Within PBEsol+D3, cubic perovskite AlBiO3 in Pm-3m (at 10 GPa) is found to have a computed min. direct gap of 1.934 eV. Al3InP2As2 in Pmm2 (uniaxial strain ε = +0.8% along [100]) was studied in GLLB-SC, where its average electron effective mass equals 0.31 m₀. Within PBE, cubic niobium carbide is found to have a density of electronic states g(E) within roughly 0.2 eV on either side of the Fermi level of 0.371 states/eV per atom and a ⟨vF⟩ of 8.026 10⁵ m/s. When Ni0.75Pd0.25 (alloy, Fm-3m) at ambient pressure is measured, the saturation moment per atom is 0.59 μB. Within PBE, PdNi3 in Cmmm (under an applied pressure of 16 GPa) is found to have a magnetic moment per atom of 0.50 μB/atom. Within LDA, BiSbCl in Cm is found to have a cell volume per atom of 29.6 A^3/atom. TiZr2SiO8 in I-4 was studied in rigid-ion Morse (force field), where its C44 equals 79.20 GPa, its polycrystalline Poisson's ratio ν (Hill average) equals 0.315, its longitudinal sound velocity vl (polycrystalline) equals 8.700 km s⁻¹, its transverse elastic wave velocity in the polycrystal equals 4.521 km s⁻¹ and its Debye characteristic temperature from elastic data equals 688.5 K. scandium tantalate in Cmc2_1 was studied in revPBE, where its computed bandgap energy equals 3.67 eV. In the lab, unstrained FeAl (Pm-3m) shows a volume of 12.32 Å³/atom (diffraction). FeAl in Pm-3m (+1% uniaxial strain along [001]) was studied in MACE-MPA-0 (machine-learned potential), where its cell volume per atom equals 11.7 A^3/atom. Cu5Co3 in P2/m was studied in EAM (force field), where its modulus of rigidity (Hill average) equals 58.62 GPa, its E_VRH equals 153.3 GPa, its polycrystalline Poisson's ratio ν (Hill average) equals 0.307, its longitudinal sound velocity vl (polycrystalline) equals 4.869 km s⁻¹, its transverse elastic wave velocity in the polycrystal equals 2.567 km s⁻¹ and its Debye characteristic temperature from elastic data equals 378.1 K. Measurements on In0.5Ga0.5N (alloy, wurtzite, P63mc) find a band gap of 1.75 eV (film, 295 K, optical absorption). ordered In0.5Ga0.5N in Cm was studied in GW (G₀W₀@PBEsol), where its computed min. direct gap equals 1.102 eV. ordered Sn0.5Si0.5O2 in Cmmm (+2% isotropic strain within the (001) plane) was studied in CHGNet 0.3.0 (machine-learned potential), where its cell volume per atom equals 10.4 A^3/atom. TiIn2MnO6 in P-6m2 was studied in LDA, where its crystal density equals 6.263 g cm⁻³, its avg. NN distance rNN equals 1.973 Å, its lattice parameter a equals 3.317 Å, its c-axis lattice parameter equals 11.92 Å and its mean Mn-site bond distance (CN = 5) equals 1.914 Å. As measured, Si0.5Ge0.5 (diamond-type random alloy, Fd-3m) has a highest zone-centre phonon of 490 cm⁻¹ (film, 300 K, Raman scattering). ordered Si0.5Ge0.5 in P3m1 was studied in GFN1-xTB (tight binding) (remark: without LO-TO splitting), where its highest optical phonon frequency at Γ equals 433 cm-1. Within PBEsol, Al3GaP3As in Cm (-1% isotropic strain within the (001) plane) is found to have an average electron effective mass of 0.33 m₀. HfWSiGe in Pmmm was studied in MACE-MPA-0 (machine-learned potential), where its cell volume per atom equals 16.4 A^3/atom. NbTaZrN3 in C2/c was studied in PET-MAD-S 1.6 (machine-learned potential), where its formation energy per atom equals -1.39 eV atom⁻¹.